First-principles data

compound & symmetry & system & theory & result & experimental value \\
\hline
Na$_{2}$VSi$_{3}$O$_{9}$ & R3, #146 & - & PBE+U & a-axis length 9.846 Å; lattice parameter c 14.43 Å & - \\
CsVMo2O8 & P-3m1 & at 4 GPa & PBEsol & a-axis length 5.601 Å; lattice parameter c 7.307 Å; volumetric mass density 4.214 g/cc; ⟨d$_{NN}$⟩ 1.875 Å; shortest bond length from Cs to its first coordination sphere 2.972 Å; distance from cesium to the furthest atom in its first coordination sphere 3.241 Å & CsVMo2O8 (P-3m1) at ambient pressure: a = 5.662, c = 7.976 Å (diffraction) \\
YNbO4 & P21/c & -1.2% uniaxial strain along [001] & PBE & a-axis length 5.856 Å; length of lattice vector b 5.039 Å; lattice parameter c 5.756 Å; volumetric mass density 5.120 g/cc; ⟨d$_{NN}$⟩ 2.019 Å; shortest bond length from Nb to its first coordination sphere 1.949 Å & unstrained YNbO4 (C2/c): density = 5.52 g/cm³ \\
ZrPtS$_{4}$ & P2/m, #10 & uniaxial [010] strain of -1.5% & PBE+D3(BJ) & a-axis length 5.655 Å; length of lattice vector b 3.554 Å; lattice parameter c 5.846 Å; volumetric mass density 5.864 g/cc; ⟨d$_{NN}$⟩ 2.446 Å; shortest bond length from Pt to its first coordination sphere 2.413 Å & - \\
cubic SrTiO3 & Pm-3m & -1.2% uniaxial strain along [111] & LDA & a-axis length 3.854 Å; volumetric mass density 5.322 g/cc; ⟨d$_{NN}$⟩ 2.084 Å; shortest bond length from O to its first coordination sphere 1.927 Å; distance from oxygen to the furthest atom in its first coordination sphere 1.927 Å; ⟨ε$_{⊥}$⟩ 0.310 % & unstrained SrTiO3 (perovskite, Pm-3m): a = 3.905 Å (298 K, cubic or pseudocubic cell), density = 5.12 g/cm³ (from unit-cell volume) \\
TaVMoO$_{8}$ & Cm, #8 & pressurized to 7.5 GPa & r2SCAN & a-axis length 19.74 Å; length of lattice vector b 3.699 Å; lattice parameter c 3.853 Å; volumetric mass density 5.383 g/cc; ⟨d$_{NN}$⟩ 1.783 Å; shortest bond length from O to its first coordination sphere 1.610 Å & - \\
MoVS$_{3}$Se & P3m1, #156 & uniaxial [1$\bar{1}$00] strain of +1.5% & PBE+D3(BJ) & a-axis length 3.210 Å; lattice parameter c 12.03 Å; volumetric mass density 5.031 g/cc; ⟨d$_{NN}$⟩ 2.393 Å; shortest bond length from Se to its first coordination sphere 2.482 Å; distance from selenium to the furthest atom in its first coordination sphere 2.493 Å & - \\
chalcopyrite copper aluminum diselenide & I$\bar{4}$2d, #122 & (001) biaxial strain, ε = +3% & PBEsol & a-axis length 5.728 Å; lattice parameter c 10.61 Å; volumetric mass density 4.738 g/cc; ⟨d$_{NN}$⟩ 2.420 Å; shortest bond length from Cu to its first coordination sphere 2.419 Å; distance from copper to the furthest atom in its first coordination sphere 2.419 Å & unstrained CuAlSe2 (chalcopyrite, I-42d): a = 5.617, c = 10.92 Å (298 K), density = 4.7 g/cm³ \\
LaRhGe$_{3}$ & I4mm, #107 & (110) biaxial strain, ε = -3% & r2SCAN & a-axis length 4.436 Å; lattice parameter c 9.775 Å; volumetric mass density 7.950 g/cc; ⟨d$_{NN}$⟩ 2.557 Å; shortest bond length from La to its first coordination sphere 3.160 Å; distance from lanthanum to the furthest atom in its first coordination sphere 3.571 Å & unstrained LaRhGe3 (I4mm): a = 4.42, c = 10.046 Å (300 K, neutron powder diffraction) \\
Mo$_{2}$CoS$_{4}$ & C2/m, #12 & (010) biaxial strain, ε = -1.5% & PBE & a-axis length 12.20 Å; length of lattice vector b 3.233 Å; lattice parameter c 5.832 Å; volumetric mass density 6.025 g/cc; ⟨d$_{NN}$⟩ 2.315 Å; shortest bond length from Mo to its first coordination sphere 2.363 Å & Mo2CoS4 (C2/m): a = 13.091, b = 3.277, c = 5.897 Å (diffraction, on the paper's own axes) \\
Gd$_{3}$WC$_{7}$ & Cmcm, #63 & - & PBE+U & a-axis length 3.792 Å; length of lattice vector b 18.19 Å; lattice parameter c 8.062 Å & - \\
FeMn2Pb2O8 & P21/m & - & PBE+U & a-axis length 7.501 Å; length of lattice vector b 6.390 Å; lattice parameter c 9.093 Å; β (conventional cell) 113.8 degrees & - \\
Sn$_{5}$ZrMn$_{4}$O$_{15}$ & Cmm2, #35 & - & PBE+U & a-axis length 5.384 Å; length of lattice vector b 26.23 Å; lattice parameter c 4.904 Å & - \\
V$_{3}$Se$_{4}$ & C2/m, #12 & FM ordering & PBEsol & a-axis length 13.06 Å; length of lattice vector b 3.337 Å; lattice parameter c 6.089 Å; volumetric mass density 6.505 g/cc; ⟨d$_{NN}$⟩ 2.458 Å; β (conventional cell) 115.6 degrees & V3Se4 (C2/m): a = 13.247, b = 3.463, c = 6.204 Å (single crystal, single-crystal structure refinement, on the paper's own axes) \\
Sn$_{2}$S$_{3}$Se & - & 2D sheet & PBEsol & a-axis length 3.684 Å; length of lattice vector b 6.374 Å; ⟨d$_{NN}$⟩ 2.591 Å; thickness excluding van der Waals radii 3.094 Å & - \\
HfZr5N6 & C2/m & - & PBE & a-axis length 5.605 Å; length of lattice vector b 9.718 Å; lattice parameter c 5.605 Å; volumetric mass density 8.291 g/cc; ⟨d$_{NN}$⟩ 2.274 Å; β (conventional cell) 109.5 degrees & - \\
TaMo$_{2}$Cu$_{2}$Al$_{6}$ & Cm, #8 & (001) biaxial strain, ε = +0.8% & PBE & a-axis length 9.486 Å; length of lattice vector b 3.735 Å; lattice parameter c 9.652 Å; volumetric mass density 6.591 g/cc; ⟨d$_{NN}$⟩ 2.621 Å; shortest bond length from Mo to its first coordination sphere 2.628 Å & - \\
GeSc$_{2}$Se$_{2}$Te$_{2}$ & I$\bar{4}$m2, #119 & (001) biaxial strain, ε = -1% & r2SCAN & a-axis length 5.725 Å; lattice parameter c 11.01 Å; volumetric mass density 5.298 g/cc; ⟨d$_{NN}$⟩ 2.783 Å; shortest bond length from Te to its first coordination sphere 2.865 Å; distance from tellurium to the furthest atom in its first coordination sphere 2.875 Å & - \\
L10 TiGa & P4/mmm, #123 & (001) biaxial strain, ε = +0.8% & PBEsol & a-axis length 2.798 Å; lattice parameter c 3.887 Å; volumetric mass density 6.416 g/cc; ⟨d$_{NN}$⟩ 2.773 Å; shortest bond length from Ga to its first coordination sphere 2.773 Å; distance from gallium to the furthest atom in its first coordination sphere 2.798 Å & - \\
VNbO4 & Cmmm & +1% biaxial strain in the (010) plane & PBEsol & a-axis length 6.636 Å; length of lattice vector b 6.633 Å; lattice parameter c 2.981 Å; volumetric mass density 5.261 g/cc; ⟨d$_{NN}$⟩ 1.982 Å; shortest bond length from V to its first coordination sphere 1.974 Å & - \\
W2MoVS8 & Pmm2 & - & PBE+D3(BJ) & a-axis length 3.151 Å; length of lattice vector b 11.90 Å; lattice parameter c 5.463 Å; volumetric mass density 6.248 g/cc; ⟨d$_{NN}$⟩ 2.380 Å; shortest bond length from V to its first coordination sphere 2.346 Å & - \\
KBiRu$_{2}$O$_{6}$ & Imm2, #44 & - & r2SCAN & a-axis length 5.572 Å; length of lattice vector b 7.729 Å; lattice parameter c 5.633 Å; volumetric mass density 7.479 g/cc; ⟨d$_{NN}$⟩ 2.072 Å; shortest bond length from K to its first coordination sphere 2.485 Å & - \\
WMoSe$_{4}$ & - & 2D sheet & PBEsol & a-axis length 3.270 Å; length of lattice vector b 5.664 Å; ⟨d$_{NN}$⟩ 2.518 Å; thickness excluding van der Waals radii 3.335 Å & - \\
ZrWTi$_{2}$C$_{4}$ & R$\bar{3}$m, #166 & - & PBEsol & a-axis length 3.110 Å; lattice parameter c 30.53 Å; volumetric mass density 8.157 g/cc; ⟨d$_{NN}$⟩ 2.182 Å; shortest bond length from Ti to its first coordination sphere 2.163 Å; distance from titanium to the furthest atom in its first coordination sphere 2.187 Å & - \\
In$_{2}$GaNAs$_{2}$ & P3m1, #156 & pressurized to 4.5 GPa & PBE & a-axis length 3.899 Å; lattice parameter c 9.948 Å; volumetric mass density 5.872 g/cc; ⟨d$_{NN}$⟩ 2.353 Å; shortest bond length from Ga to its first coordination sphere 2.290 Å; distance from gallium to the furthest atom in its first coordination sphere 2.443 Å & - \\
ZrTi$_{3}$O$_{8}$ & C222, #21 & uniaxial [001] strain of +1% & PBE & a-axis length 5.425 Å; length of lattice vector b 9.987 Å; lattice parameter c 5.511 Å; volumetric mass density 4.035 g/cc; ⟨d$_{NN}$⟩ 1.960 Å; shortest bond length from O to its first coordination sphere 1.930 Å & - \\
ScNbC$_{2}$ & R$\bar{3}$m, #166 & - & PBEsol & a-axis length 3.175 Å; lattice parameter c 15.78 Å; volumetric mass density 5.852 g/cc; ⟨d$_{NN}$⟩ 2.236 Å & - \\
TaMoS$_{3}$Se & P$\bar{3}$m1, #164 & - & PBE+D3(BJ) & a-axis length 3.258 Å; lattice parameter c 24.34 Å; volumetric mass density 6.710 g/cc; ⟨d$_{NN}$⟩ 2.455 Å; shortest bond length from S to its first coordination sphere 2.424 Å; distance from sulfur to the furthest atom in its first coordination sphere 2.439 Å & - \\
TiVO$_{4}$ & P$\bar{4}$2$_{1}$m, #113 & uniaxial [110] strain of +2% & PBEsol & a-axis length 4.602 Å; lattice parameter c 5.743 Å; volumetric mass density 4.446 g/cc; ⟨d$_{NN}$⟩ 1.874 Å; shortest bond length from Ti to its first coordination sphere 1.869 Å; distance from titanium to the furthest atom in its first coordination sphere 2.078 Å & - \\
In$_{2}$Ga$_{2}$N$_{3}$Sb & P3m1, #156 & - & rev-vdW-DF2 & a-axis length 3.294 Å; lattice parameter c 14.70 Å; volumetric mass density 6.405 g/cc; ⟨d$_{NN}$⟩ 2.133 Å & - \\
hcp Ru & P63/mmc & at 2 GPa & PBEsol & a-axis length 2.684 Å; lattice parameter c 4.243 Å; volumetric mass density 12.68 g/cc; ⟨d$_{NN}$⟩ 2.627 Å; shortest bond length from Ru to its first coordination sphere 2.627 Å; distance from ruthenium to the furthest atom in its first coordination sphere 2.684 Å & Ru (hcp, P63/mmc) at ambient pressure: density = 12.3 g/cm³ (293 K); Ru (hexagonal close-packed, P63/mmc) at ambient pressure: a = 2.706 Å \\
CdZnTe$_{2}$ & P3m1, #156 & - & PBE & a-axis length 4.509 Å; lattice parameter c 7.454 Å; volumetric mass density 5.479 g/cc; ⟨d$_{NN}$⟩ 2.729 Å; shortest bond length from Te to its first coordination sphere 2.682 Å; distance from tellurium to the furthest atom in its first coordination sphere 2.854 Å & - \\